[MACE-MPA-0+D3(BJ) (machine-learned potential)] beta-germanium nitride [P6_3/m], (11-20) biaxial strain, ε = +1%: cell volume per atom = 12.6 A^3/atom
[r2SCAN+SOC] ZrTiMo2Si2 [Pmn21]: cell volume per atom = 16.0 A^3/atom
[PET-OMat-S (machine-learned potential)] Mg2CdZn2Se5 [I-4m2]: cell volume per atom = 26.1 A^3/atom
[HSE06+D3(BJ)] C18H12Br4 [P-1], at 6 GPa: cell volume per atom = 9.7 A^3/atom
[DFT-PBEsol] Ca2Cu2O2S2Zn [I4/mmm], (100) biaxial strain, ε = -3%: cell volume per atom = 13.7 A^3/atom
[optB88-vdW] trifluoroiodomethane [Cmc2_1]: cell volume per atom = 18.7 A^3/atom
[DFT-PBEsol] HfCrRuAl [F-43m], +2.4% biaxial strain in the (111) plane: cell volume per atom = 15.6 A^3/atom
[HSE12] Au6BiIn5 [R32], +4.5% uniaxial strain parallel to [1-100]: cell volume per atom = 23.1 A^3/atom
[DFT-PBEsol] FeO6RuTi2 [Cm]: cell volume per atom = 14.0 A^3/atom
[DFT-PBEsol] MnFe3Co2Ni2 [Amm2], at 5 GPa (remark: doubtful): cell volume per atom = 10.4 A^3/atom
[PET-MAD-S 1.6 (machine-learned potential)] As2CsO8Ta [C2/m], (010) biaxial strain, ε = +1%: cell volume per atom = 18.3 A^3/atom
[DFT-HSE06] Ge5SiV2W [P1]: cell volume per atom = 14.2 A^3/atom
[DFT (LDA)] CO2 [P42/mnm], at 4 GPa: cell volume per atom = 10.5 A^3/atom; vs experiment: CO2 (Pa-3) at ambient pressure: volume 14.82 Å³/atom (150 K, diffraction)
[DFT-r2SCAN] GeRh2SiSr [Fmm2], I4mm ordering: cell volume per atom = 18.5 A^3/atom
[PET-OMAD-S+D3(BJ) (machine-learned potential)] Br4LiY [P2/m], +2% uniaxial strain parallel to [010]: cell volume per atom = 27.0 A^3/atom
[rVV10] C24H16F4I2N2 [P-1], +1.2% uniaxial strain parallel to [010]: cell volume per atom = 11.3 A^3/atom; vs experiment: unstrained C24H16F4I2N2 (P-1): volume 11.66 Å³/atom (173 K, diffraction)
[DFT-r2SCAN] Na6NbPS8 [P-4m2]: cell volume per atom = 39.9 A^3/atom
[SevenNet-0 (machine-learned potential)] K2OsRuF12 [C2]: cell volume per atom = 19.8 A^3/atom
[DFT-r2SCAN] Br3KYb [Pm-3m], (111) biaxial strain, ε = -0.75%: cell volume per atom = 34.8 A^3/atom
[DFT-r2SCAN] O6PbSr2Zr [Pmma]: cell volume per atom = 14.3 A^3/atom
[LAK] Ag2CdS3SiTe [Cm], (001) biaxial strain, ε = +2.4%: cell volume per atom = 26.2 A^3/atom
[DFT-HSE06] lithium cyanide [Cc], at 0.5 GPa: cell volume per atom = 14.1 A^3/atom; vs experiment: LiCN (Pnma) at ambient pressure: volume 17.69 Å³/atom (diffraction)
[OFR2] Ga12Y [Fm-3m]: cell volume per atom = 22.0 A^3/atom
[r2SCAN+D3(BJ)] HfS6TaZr [R3]: cell volume per atom = 21.2 A^3/atom
[MEAM (force field)] CoFe6 [R-3m], at 3 GPa: cell volume per atom = 11.5 A^3/atom
[DFT-HSE06] CdHgTe4Zn2 [Pm], (001) biaxial strain, ε = +1.2%: cell volume per atom = 32.5 A^3/atom
[rVV10] C4N5Te3 [P-1], at 4.5 GPa: cell volume per atom = 14.3 A^3/atom
[DFT-r2SCAN] Ba2IrO6Pt [P-3m1]: cell volume per atom = 15.3 A^3/atom
[r2SCAN+D3(BJ)] beta-gallium selenide [P6_3/mmc], -2% uniaxial strain parallel to [11-20]: cell volume per atom = 24.2 A^3/atom; vs experiment: unstrained GaSe (P63/mmc): volume 24.13 Å³/atom (diffraction)
[BEEF-vdW] CZTS [I-42m], +0.75% uniaxial strain parallel to [110]: cell volume per atom = 20.9 A^3/atom; vs experiment: unstrained Cu2ZnSnS4 (I-4): volume 20.02 Å³/atom (293 K, diffraction)
[DFT-r2SCAN] AuCa4O5 [I4/m]: cell volume per atom = 13.7 A^3/atom
[optPBE-vdW] LuAlH6 [R-3m]: cell volume per atom = 8.2 A^3/atom